{"compound": "TlHfSe2Cl", "space_group": "P21/m", "system": "(100) surface, 8.2 Å film", "method": "N12", "calculated smallest direct gap [eV]": 1.506}
{"compound": "Pb5Se2Te3", "space_group": "I4/mmm", "method": "r2SCAN+rVV10", "calculated smallest direct gap [eV]": 0.726}
{"compound": "monoclinic ordered Ga0.4Al0.6As0.2Sb0.8", "space_group": "Cm", "system": "(010) face, 8.6 Å thick layer", "method": "sX-LDA", "calculated smallest direct gap [eV]": 1.171}
{"compound": "orthorhombic PbSnS2", "space_group": "Pmmn", "system": "(100) face, 8.2 Å thick layer", "method": "DFT (PBEsol)", "calculated smallest direct gap [eV]": 1.069}
{"compound": "tetragonal Pb4CdS5", "space_group": "I4/m", "method": "hybrid DFT (HSE06)", "calculated smallest direct gap [eV]": 1.506}
{"compound": "LiBiF4", "space_group": "I41/a", "system": "(101) surface, 14.3 Å film", "method": "hybrid DFT (HSE06)", "calculated smallest direct gap [eV]": 6.337}
{"compound": "Cs2PdH2", "space_group": "Pnnm", "system": "(001) surface, 13.6 Å film", "method": "optB88-vdW", "calculated smallest direct gap [eV]": 1.521}
{"compound": "monoclinic ScTaS4", "space_group": "P2/m", "system": "nanosheet, 1L nanosheet", "method": "HSE06+D3", "calculated smallest direct gap [eV]": 0.815}
{"compound": "tetragonal SrCaSb", "space_group": "I4/mmm", "system": "(100) face, 4.8 Å thick layer", "method": "hybrid DFT (HSE06)", "calculated smallest direct gap [eV]": 0.765}
{"compound": "monoclinic SrW2O6", "space_group": "C2/m", "system": "(010) face, 4.4 Å thick layer", "method": "hybrid DFT (HSE06)", "calculated smallest direct gap [eV]": 4.043}
{"compound": "MgCd2SSe2", "space_group": "Imm2", "method": "GW (G0W0 from PBEsol)", "calculated smallest direct gap [eV]": 2.134}
{"compound": "orthorhombic ordered Mg0.4Cd0.2Zn0.4Se", "space_group": "Imm2", "system": "(100) face, 4.1 Å thick layer", "method": "HISS", "calculated smallest direct gap [eV]": 3.861}
{"compound": "PbGeTeO6", "space_group": "P312", "system": "(11-20) surface, 7.7 Å film", "method": "hybrid DFT (HSE06)", "calculated smallest direct gap [eV]": 3.984}
{"compound": "rhombohedral ordered Cd0.8Zn0.2S0.8Te0.2", "space_group": "R3m", "method": "HISS+SOC", "calculated smallest direct gap [eV]": 0.544}
{"compound": "monoclinic CdHg4ZnS6", "space_group": "Cm", "system": "(010) face, 12.2 Å thick layer", "method": "hybrid DFT (HSE06)", "calculated smallest direct gap [eV]": 1.654}
{"compound": "rhombohedral Cs4HgP2", "space_group": "R-3m", "method": "DFT (r2SCAN)", "calculated smallest direct gap [eV]": 1.329}
{"compound": "orthorhombic BaHOBr", "space_group": "Pnma", "system": "(010) face, 6.5 Å thick layer", "method": "HLE17", "calculated smallest direct gap [eV]": 5.426}
{"compound": "trigonal CdZn2Se2Te", "space_group": "P3m1", "system": "(11-20) face, 4.2 Å thick layer", "method": "hybrid DFT (HSE06)", "calculated smallest direct gap [eV]": 3.100}
{"compound": "rhombohedral rubidium(I) oxide (Rb2O)", "space_group": "R-3m", "system": "(11-20) face, 6.3 Å thick layer", "method": "hybrid DFT (HSE06)", "remark": "doubtful: the cells may differ in a second way, such as a distortion that only some of them made, so their differences needn't come from the stated change", "calculated smallest direct gap [eV]": 1.225}
{"compound": "monoclinic MgCd2STe2", "space_group": "Cm", "system": "(010) face, 11.0 Å thick layer", "method": "HISS+SOC", "calculated smallest direct gap [eV]": 2.804}
{"compound": "orthorhombic thallium(III) oxychloride (TlOCl)", "space_group": "Pmmn", "system": "nanosheet, 3 ML", "method": "rVV10", "calculated smallest direct gap [eV]": 0.817}
{"compound": "triclinic TaTe4I", "space_group": "P-1", "system": "nanosheet, 2 ML", "method": "r2SCAN+D3(BJ)", "calculated smallest direct gap [eV]": 0.666}
{"compound": "monoclinic ordered Sn0.5Ge0.5Se2", "space_group": "P21/m", "system": "nanosheet, 2 ML", "method": "r2SCAN+D3(BJ)", "calculated smallest direct gap [eV]": 0.506}
{"compound": "monoclinic ordered Sb2S0.5Te2.5", "space_group": "C2/m", "system": "nanosheet, 1L nanosheet", "method": "N12-SX", "calculated smallest direct gap [eV]": 1.177}
{"compound": "orthorhombic ordered Si0.5Sn0.5", "space_group": "Pmna", "system": "(100) face, 4.2 Å slab, dangling bonds saturated with H", "method": "DFT (r2SCAN)", "calculated smallest direct gap [eV]": 1.908}
{"compound": "cubic CaYAuSn", "space_group": "F-43m", "system": "(110) face, 5.2 Å thick layer", "method": "DFT (LDA)", "calculated smallest direct gap [eV]": 0.504}
{"compound": "monoclinic HBiSe2O6", "space_group": "Cc", "system": "nanosheet, 3 ML", "method": "rVV10", "calculated smallest direct gap [eV]": 2.387}
{"compound": "rhombohedral HfTiSnS6", "space_group": "R3", "method": "DFT (LDA)", "calculated smallest direct gap [eV]": 0.612}
{"compound": "trigonal ordered In0.5Al0.5P0.5Sb0.5", "space_group": "P3m1", "system": "(11-20) face, 4.2 Å thick layer", "method": "mBEEF", "calculated smallest direct gap [eV]": 2.060}
{"compound": "magnesium telluride (MgTe)", "system": "(010)-oriented film, around 14 angstroms thick, outermost tellurium swapped out for sulfur", "method": "hybrid DFT (HSE06)", "calculated smallest direct gap [eV]": 2.679}
{"compound": "baddeleyite (zirconium(IV) oxide)", "system": "(110) face, 3.6 Å thick layer", "method": "optPBE-vdW", "calculated smallest direct gap [eV]": 3.873, "observed": "bulk ZrO2 (monoclinic, P21/c): smallest direct gap = 5.3 eV (electron energy loss spectroscopy)"}
{"compound": "trigonal PbAl2ZrO6", "space_group": "P-3m1", "method": "hybrid DFT (HSE06)", "calculated smallest direct gap [eV]": 2.454}